Calculated properties

Within hybrid DFT (HSE06), Sc8C4S2TeSe (Imm2, No. 44) is found to have a calculated band gap of 0.00 eV. When KH2PO3S (Cm) is measured, a = 6.549, b = 6.317, c = 5.894 Å (293 K, X-ray diffraction, on the paper's own axes). KH2PO3S (Cm, No. 8) (+1% biaxial strain in the (001) plane) was studied in DFT-PBEsol, where its length of lattice vector a equals 6.555 angstrom, its b-axis lattice constant equals 6.317 angstrom, its unit cell dimension c equals 5.883 angstrom, its D_calc equals 2.201 g cm⁻³, its average nearest-neighbour interatomic distance equals 1.505 angstrom and its shortest H nearest-neighbour distance equals 1.056 angstrom. Within DFT (r2SCAN), CoCu5Pd3 (Imm2) (at 10 GPa) (remark: doubtful: the run may have ended in a false, metastable or unconverged electronic or spin state) is found to have a density of states within about 0.2 eV of the Fermi energy of 0.634 states/eV per atom, a spin polarization near the Fermi level of -53.58 % and a maximum spin magnetic moment on a single atom of 2.033 μB. When Cr2B (Fddd) is measured, the band gap is 0 eV (a metal, no gap). Within hybrid DFT (HSE06), Cr2B (Fddd, No. 70) is found to have a calculated band gap of 0.00 eV. Pt2Se3 (Cmcm, No. 63) was studied in r2SCAN+rVV10, where its calculated band gap equals 0.00 eV. Within DFT (r2SCAN), ZnPbTi4N2 (P-6m2) (+1.6% biaxial strain in the (0001) plane) is found to have a V/N of 14.3 Å3/atom. LiRhS2 (R-3m, No. 166) was studied in PET-OMat-S (machine-learned potential), where its minimum optical phonon frequency ω_min at the Γ point (imaginary modes negative) equals 108.1 cm^-1. Within DFT (r2SCAN), Co3Ni2Cu (C2/m) is found to have an average nearest-neighbor distance at the 12-coordinate Ni site of 2.488 angstrom. Within DFT-PBEsol, TaNb2Co2Al7 (Cm, No. 8) (+1.5% uniaxial strain along [010]) is found to have a density of states within about 0.4 eV of the Fermi energy of 0.668 states/eV per atom, an E_strain of 2.776 meV per atom and a stress along the uniaxial loading direction (positive for tension) of 4.091 GPa. ZrV5 (Cmmm, No. 65) was studied in MACE-MPA-0 (machine-learned potential), where its V/N equals 15.1 Å3/atom. Within DFT-PBEsol, Ag2RuBr6 (R-3, No. 148) is found to have a maximum spin magnetic moment on a single atom of 1.035 μB. Within r2SCAN+D3(BJ), ScSbSe3 (P21/m) (-0.8% biaxial strain in the (001) plane) is found to have a V/N of 26.0 Å3/atom.